Simulation summary

B20 PtAl (P213), at 6 GPa; DFT-PBEsol; resistivity at 300 K: 22.7 μΩ cm [experiment: PtAl (cubic chiral B20 (FeSi type), P213) at ambient pressure: resistivity 51 μΩ cm (single crystal, 300 K, electrical transport)]
rock-salt ZrC (Fm-3m), +1.12% shear strain between [110] and [001]; DFT-PBEsol; resistivity at 300 K: 16.2 μΩ cm [experiment: unstrained ZrC (Fm-3m): resistivity 68 μΩ cm]
CsCl-type YAu; DFT-r2SCAN; resistivity at 300 K: 26.1 μΩ cm
3C-Ag, biaxially strained by +1.5% in the (001) plane; DFT-r2SCAN (remark: doubtful: the k-mesh, or the interpolation on it, may be too coarse); resistivity at 300 K: 1.8 μΩ cm [experiment: unstrained Ag (Fm-3m): resistivity 1.62 μΩ cm (bulk)]